Simulation summary

- rhombohedral Zn2HfSnO6 (R3, no. 146), under biaxial strain of -0.8% in the (11-20) plane: PBEsol volume 11.3 Å³ per atom
- monoclinic Li3Al2Bi2 (C2/m, no. 12): PBEsol volume 22.9 Å³ per atom
- NaScO2 (I41/amd), at 6 GPa: PBEsol volume 10.7 Å³ per atom [lab value: NaScO2 (R-3m) at ambient pressure: volume 11.77 Å³/atom (diffraction)]
- Mo4SSe7 (P3m1): optB88-vdW volume 21.0 Å³ per atom
- InAlN2 (R-3m), +0.5% biaxial strain in the (0001) plane: PBEsol volume 10.5 Å³ per atom
- rhombohedral YGaN2 (R-3m, no. 166): PET-OMAD-S+D3(BJ) (machine-learned potential) volume 11.5 Å³ per atom
- CaMnZn (P4/nmm): PET-OMat-S (machine-learned potential) volume 21.5 Å³ per atom
- Ge3Si7 (Imm2), at 6 GPa: GFN1-xTB (tight binding) volume 21.3 Å³ per atom
- monoclinic Au2Ag3In5Sn2 (Cm, no. 8): PBEsol volume 21.7 Å³ per atom
- orthorhombic strontium tin oxide (Pnma, no. 62): PBE volume 13.8 Å³ per atom [lab value: volume 13.13 Å³/atom (diffraction)]
- tetragonal RhPtTi2 (P4/mmm, no. 123): PBEsol volume 14.9 Å³ per atom
- spinel Ge2SiN4: r²SCAN volume 9.4 Å³ per atom